Computed values

When ScMnNiRh (space group Pmmm, No. 47) is calculated with PBEsol, the volume per atom is 14.0 Å³/atom.
As measured, unstrained ScSe (Fm-3m) has a volume of 20.09 Å³/atom (diffraction). We ran PBEsol on NaCl-type scandium monoselenide (+1% (001) biaxial strain) and found that its volume per atom is 20.0 Å³/atom.
When Y₂IrAgC (space group P4/mmm, No. 123) is calculated with r2SCAN+SOC, the volume per atom is 19.4 Å³/atom.
In experiments on MgCu2SiSe4 (Pmn21), the volume is 21.98 Å³/atom (293 K, diffraction). When wurtz-stannite MgCu₂SiSe₄ is calculated with HSE06, the volume per atom is 22.3 Å³/atom.
We ran vdW-DF3-opt1 on ZrPt₂S₂Te₄ (space group P3m1, No. 156) and found that its volume per atom is 23.4 Å³/atom.
We ran PBEsol+D3 on CdZn₂SeTe₂ (space group P3m1, No. 156) and found that its volume per atom is 27.1 Å³/atom.
We ran optB88-vdW on TiNiCuAl (space group F-43m) (at 8 GPa) and found that its volume per atom is 12.5 Å³/atom.
We ran rSCAN on Ta₂AuGa (space group Cmm2, No. 35) and found that its volume per atom is 17.1 Å³/atom.
We ran PET-OMat-S+D3(BJ) (machine-learned potential) on OF₂ (oxygen difluoride) (space group I4₁/amd, No. 141) (under 0.5 GPa) and found that its volume per atom is 15.7 Å³/atom.
When RhAl₃ (space group C2/c, No. 15) is calculated with PBEsol, the volume per atom is 14.6 Å³/atom.
We ran HSE06 on NiSnO₃ (nickel stannate) (space group R3̄, No. 148) (uniaxial strain ε = -1.5% along [112̄0]) and found that its volume per atom is 11.0 Å³/atom.
We ran CHGNet 0.3.0 (machine-learned potential) on Ni₅Al₃ (space group Cmmm, No. 65) (+1% (010) biaxial strain) (remark: doubtful: it relaxed to a cell whose proportions differ from the given one's by over 8%) and found that its volume per atom is 11.7 Å³/atom.
We ran BEEF-vdW on PoTeSe₄ (space group P2/m, No. 10) and found that its volume per atom is 31.9 Å³/atom.
When Ba5Sb4 (space group Cmce) is calculated with MS-PBEl, the volume per atom is 42.2 Å³/atom.
When Sr₂ZnBi₂ (space group Cmc2₁, No. 36) is calculated with SevenNet-l3i5+D3(BJ) (machine-learned potential) (remark: doubtful: it relaxed to a cell whose proportions differ from the given one's by over 8%), the volume per atom is 32.2 Å³/atom.
We ran PBEsol on Ti₃MoCuNi (space group I4/mmm, No. 139) (-1% (110) biaxial strain) and found that its volume per atom is 14.0 Å³/atom.